crystal & space group & system & method & result & experiment \\
\hline
Ta2Pt9Al & P4/mmm & neutral C interstitial, 24-atom cell & WC & DOS within ~0.4 eV of EF 0.488 states/eV per atom & - \\
TiPtSe3Te & P3m1, No. 156 & Pt-site Rh (RhPt), 1 in 4 & r2SCAN+D3(BJ) & lattice constant a 3.706 Å; c-axis length 11.44 Å; ⟨dNN⟩ (dopant site, 6-fold coordination) 2.548 Å; change in average atomic volume -1.170 % & - \\
Pd2Au & I4/mmm, No. 139 & neutral Au-on-Pd antisite defect (AuPd), 27-atom cell & r2SCAN & average nearest-neighbor outward relaxation at the defect site 0.014 Å; greatest distance moved by any host atom 0.018 Å & - \\
ZnTa2N4 & Fd-3m, No. 227 & - & mBEEF & mh* (harmonic average over directions) 0.315 mₑ & - \\
YTi2Co2 & I4/mmm, No. 139 & - & PBEsol & DOS within ~0.4 eV of EF 0.848 states/eV per atom & - \\
CdSn4Te5 & I4/m, No. 87 & (100) facet, 4.9 Å film & MS1 & work function Φ 4.16 eV & - \\
YPd2Sn & P63/mmc & (10-10) surface, 3.9 Å film & r2SCAN+SOC & work function Φ 3.59 eV & - \\
ZnSnSbBi & - & (11-20) film, about 9 Å thick (on the ordered crystal's own axes) & LDA & work function Φ 4.43 eV & - \\
α-titanium & P63/mmc, No. 194 & - & PBEsol & cell volume per atom 16.6 Å³/atom & volume 17.66 Å³/atom (diffraction) \\
hcp barium & P63/mmc, No. 194 & - & PBEsol & DOS within ~0.2 eV of EF 1.542 states/eV per atom; mean magnitude of the group velocity on the Fermi surface 2.714 10⁵ m/s & - \\
Au3Zn13 & Amm2, No. 38 & neutral Zn-on-Au antisite defect (ZnAu) (next to 1 Au and 11 Zn), 32-atom cell & PBEsol & DOS within ~0.4 eV of EF 0.290 states/eV per atom & - \\
Be3ZnTe2S2 & Cmm2 & - & r2SCAN & effective mass of electrons 0.33 mₑ & - \\